Simulation summary

compound	symmetry	case	experimental value	method	remark	result
GeO	Pca2_1, orthorhombic	substitutional H impurity at the O site (HO), 1 in 16	-	LC-ωPBE	-	calculated HOMO-LUMO energy gap ΔEHL 5.610 eV; net spin magnetic moment per cell 1 μB; largest local magnetic moment (spin contribution) 0.138 μB
EuC2	I4/mmm, tetragonal	-	EuC2 (C2/c): saturation moment per atom = 2.233 μB (ceramic, 2.5 K, vibrating sample magnetometry up to 14 T)	HISS	-	net magnetic moment μ 2.33 Bohr magnetons per atom
Mg2Cu3Ge	R-3m, rhombohedral	neutral Ge vacancy (VGe), 24-atom cell	-	mBEEF	-	N(E) within ~0.4 eV of EF 0.315 states/eV per atom
LiLaGe2	Pnma	neutral Ge vacancy (4-fold site), 32-atom cell	-	DFT-r2SCAN	-	average outward displacement of the defect's nearest neighbors -0.128 Å; largest displacement of a host atom 0.292 Å
La2Ir4CuAs3	P-4m2, tetragonal	-	-	SOGGA	-	N(E) within ~0.4 eV of EF 0.471 states/eV per atom
In4Al2P5As	Pmm2, orthorhombic	-	-	DFT-HSE06	-	calculated max. energy gap near EF 1.678 eV; calculated HOMO-LUMO energy gap ΔEHL 1.678 eV
rock salt SnSe	Fm-3m, cubic	substitutional Li impurity at the Sn site (LiSn), 1 in 16	-	SevenNet-0 (machine-learned potential)	-	energy of substitution -1.31 eV
SrFeCr2O8	P-3	N substituting for O (1-fold site), 1 in 24	-	r2SCAN+rVV10	doubtful: it includes the strain energy of another functional's geometry	energy of substitution 3.23 eV
Ag5Cu3	C2/m, monoclinic	(100) face, 4.5 Å film	-	DFT-PBEsol	-	specific surface energy 1.35 J/m²
BaSbP2	C2/m, monoclinic	-	-	HSEsol	-	N(E) within ~0.4 eV of EF 0.037 states/eV per atom
Zn5S4Te	I-4, tetragonal	(100) face, 17.4 Å film	-	DFT-HSE06	-	ionization potential 6.28 eV
LaAgSeTe	R-3m, rhombohedral	-	-	DFT-PBEsol	-	formation energy -1.16 eV atom⁻¹
2H-MoTe2	-	substitutional Ir impurity at the Mo site (IrMo), 1 in 8	-	DFT-r2SCAN	doubtful: it includes the strain energy of another functional's geometry	energy of substitution 1.56 eV
HfVO4	P2_1/c, monoclinic	-	-	DFT-r2SCAN	-	unit-cell parameter a 4.880 Å; b lattice parameter 5.221 Å; c-axis length 10.05 Å; theoretical density 7.638 g/cc; average nearest-neighbor distance ⟨dNN⟩ 1.921 Å; cell angle beta (conventional cell) 94.50 deg
ScSb3Se4Te2	Cm	sheet, 2 layers	-	DFT-r2SCAN	-	calculated VBM–CBM gap 0.19 eV
AgAu2InSb2	P-4m2, tetragonal	neutral In vacancy (VIn), 24-atom cell	-	DFT-r2SCAN	-	average outward displacement of the defect's nearest neighbors 0.032 Å; largest displacement of a host atom 0.156 Å
FeCo2S4	I4_1/amd, tetragonal	-	-	AM05	-	N(E) within ~0.4 eV of EF 0.740 states/eV per atom
Cs4CuAgAs2	C2/m, monoclinic	-	-	DFT-PBEsol	-	hole effective mass mh* harmonically averaged over directions 0.949 m₀; Hill shear modulus 6.22 GPa; Young's modulus E in the Hill approximation 16.74 GPa; largest normal-mode wavenumber at the simulation cell's Brillouin-zone center 264.0 cm-1; E_mix (ref. Cs2AgAs and Cs2CuAs, both Cmcm) 1.853 meV per atom; polycrystalline Poisson's ratio ν (Hill average) 0.347
KNa2YBr3Cl3	P1	-	-	DFT (LDA)	doubtful: it includes the strain energy of another functional's geometry	E_mix (ref. KNa2YCl6 and KNa2YBr6, both R3) 2.378 meV per atom
La2ReO5	I4/m, tetragonal	(100) face, 8.9 Å film	-	vdW-DF2	-	calculated minimum direct energy gap 0.949 eV
SnGe3Si6	I-4m2, tetragonal	neutral Ge interstitial (Ge_i), 30-atom cell	-	DFT (LDA)	-	calculated HOMO-LUMO energy gap ΔEHL 0.000 eV
HfZrS2Se2	P2/m	neutral Hf vacancy (next to 2 S and 4 Se), 24-atom cell, from the pure elements	-	r2SCAN+rVV10	doubtful: it includes the strain energy of another functional's geometry	formation energy E_f 7.87 eV
CaHgO2	P6_3/mmc, hexagonal	(11-20) face, 7.1 Å film	-	DFT-HSE06	-	E_vac − E_CBM 1.95 eV
Sc4In3AlN8	R3m, rhombohedral	-	-	DFT-HSE06	-	calculated max. energy gap near EF 2.169 eV; calculated HOMO-LUMO energy gap ΔEHL 2.169 eV